According to rVV10, SSb₂Se₃ (space group Cm) has a hole mass (harmonic mean over directions) of 0.269 m_e and an energy of mixing from SbSe2 and SbS2 in the C2/m structure of -0.524 meV/atom.

According to rev-vdW-DF2, a neutral N-on-C antisite defect (site 1 of 2) in AlC₂N₂Nb₃ (space group P3m1) (supercell size: 32 atoms, reference: pure elements) (remark: doubtful: it includes the strain energy of another functional's geometry) has a formation energy of -2.05 eV.

According to DFT (r2SCAN), a (112̄0) slab of Au₂LaMgZn₂ (space group P3̄m1) (8.9 Å thick film) has a calculated band gap of 0.00 eV.

At the DFT (PBEsol) level, the (10-10) surface of Y3PS2 (space group P-3m1) (13.5 Å film) shows a surface energy of 1.43 J/m².

At the DFT (r2SCAN) level, a Cr-for-Mo substitution (next to 6 Se) in Mo₃NbSe₄Te₄ (space group P3m1) (sublattice concentration 1/9) (remark: doubtful: the cells may be in different spin or electronic states, so their differences needn't come from the stated change) shows a density of states within about 0.4 eV of the Fermi level of 0.261 states/eV per atom, a spin polarisation near the Fermi level of -8.70 % and a net spin moment of the cell of 2.507 μB.

At the hybrid DFT (HSE06) level, defect antifluorite CoLi₆O₄ shows a calculated widest gap near the Fermi level of 3.959 eV, a calculated gap between filled and empty levels of 3.959 eV and a largest spin moment on one atom of 2.561 μB.

At the HSE06+D3(BJ) level, neutral interstitial Br in Br₆Ca₂Hg (space group C2/m) (supercell size: 27 atoms, reference: pure elements) (remark: doubtful: it includes the strain energy of another functional's geometry) shows a formation energy of 1.12 eV.

At the PBEsol+DMFT level, a (001) film of GeMn₄S₈ (film thickness ~14 Å, plane indexed on the ordered lattice, Se replacing the outermost S atoms) shows a calculated band gap of 0.00 eV.

According to DFT (LDA), a (101̄0) slab of GeSiSn₂ (space group P3̄m1) (14.6 Å thick hydrogen-passivated film) has a work function of 4.25 eV.

At the DFT (PBEsol) level, a (112̄0) slab of AuClCsRb (space group R3m) (7.2 Å thick film) shows an ionization energy of 4.58 eV.

According to DFT (r2SCAN), an Ir-for-Pd substitution in B2 CuPd (space group Pm3̄m) (sublattice concentration 1/16) has a substitution energy of 1.19 eV.

At the DFT (PBEsol) level, a Se-for-Te substitution in AsSn₂Te (space group R3̄m) (sublattice concentration 1/7) shows a density of states within about 0.4 eV of the Fermi level of 0.457 states/eV per atom.

At the HISS level, a neutral Cs vacancy (next to 1 P) in AsCs₂PSr₂ (space group P4mm) (simulation box of 24 atoms) shows a calculated widest gap near the Fermi level of 1.581 eV, a calculated gap between filled and empty levels of 0.109 eV, a net spin moment of the cell of 1 μB and a largest spin moment on one atom of 0.594 μB.

At the DFT (r2SCAN) level, the (010) surface of Zr2Ti3N5 (space group Immm) (8.8 Å film) shows a work function of 2.37 eV.

According to HSEsol, the (100) surface of NaCoF3 (space group Pnma) (8.4 Å film) (remark: not the ground state) has an electron affinity of 2.43 eV.

At the optPBE-vdW level, NiAu (space group P4/nmm) shows a calculated band gap of 0.00 eV.

According to DFT (PBEsol), a Cl-for-N substitution in wurtzite BN (2.78% Cl-doped) (remark: doubtful: the cell's symmetry or starting geometry may have kept it from a lower structure) has a net spin moment of the cell of 0.121 μB and a largest spin moment on one atom of 0.012 μB.

At the hybrid DFT (HSE06) level, a (112̄0) slab of AuBaSn (space group P6₃/mmc) (4.7 Å thick film) shows a calculated band gap of 0.00 eV.

At the vdW-DF2 level, Fe₃SiV₂ (space group P6₃/mmc) (remark: doubtful: it includes the strain energy of another functional's geometry) shows a formation energy of -0.15 eV per atom.

At the DFT (PBEsol) level, a neutral Li interstitial in galena (PbS) (space group Fm-3m) (32-atom cell, Pb-rich) shows a formation energy of -0.43 eV.

According to DFT (r2SCAN), a neutral Fe-on-Sb antisite defect in EuFe₄Sb₁₂ (space group Im3̄) (simulation box of 34 atoms) (remark: not the ground state; doubtful) has a density of states within about 0.4 eV of the Fermi level of 0.654 states/eV per atom, a spin polarisation near the Fermi level of 6.50 %, a net spin moment of the cell of 22.96 μB and a largest spin moment on one atom of 6.887 μB.

At the DFT (PBEsol) level, Cu₃ScY₂ (space group P4/mmm) shows a density of states within about 0.4 eV of the Fermi level of 0.767 states/eV per atom.

At the HSE06+D3(BJ) level, Al2Ga2TeSeS2 (space group Cm) shows a calculated band gap of 1.88 eV.

According to HSEsol, the (11-20) surface of TiWN2 (space group P3m1) (4.6 Å film) (remark: doubtful) has a calculated smallest direct gap of 0.308 eV.

According to hybrid DFT (HSE06), the (001) surface of PtSTe (space group P21/m) (13.4 Å film) has a density of states within about 0.2 eV of the Fermi level of 0.197 states/eV per atom.

At the r2SCAN+D3(BJ)-ATM level, a (1 1 0) slab of Ag₃RhZn₄ (space group P4/mmm) (10.8 Å thick film) shows a work function of 4.58 eV.

According to r2SCAN+D3(BJ), a sheet of CdPSe2S (space group C2/m) (1 layer) has an electron effective mass of 0.23 electron masses.

At the HSE06+D3(BJ) level, HgP₂ (space group P3̄m1) shows a density of states within about 0.4 eV of the Fermi level of 0.019 states/eV per atom.

At the TM level, CaF₂ (space group Fm3̄m) shows an onset of strong absorption (10 per μm) of 7.869 eV, a reflectance at 589 nm of 4.351 %, a refractive index at 589 nm of 1.527, an extinction coefficient at 589 nm of 0.000, a refractive index at 193 nm of 1.688 and an extinction coefficient at 193 nm of 0.000. In the lab, CaF2 (Fm-3m) shows a refractive index of 1.434 (at 589 nm).

At the hybrid DFT (HSE06) level, a neutral Rh vacancy in Ga₃RhSr (space group I4mm) (supercell size: 25 atoms, reference: pure elements) (remark: doubtful: it includes the strain energy of another functional's geometry) shows a formation energy of 1.92 eV.

At the WC level, O₈Si₃W (space group C222) (remark: doubtful: it includes the strain energy of another functional's geometry) shows an energy of mixing from WO2 and SiO2 in the I41/amd structure of 208.7 meV/atom.

According to vdW-DF2, BaSrH2Br4 (space group Pm) has a formation energy of -1.91 eV per atom.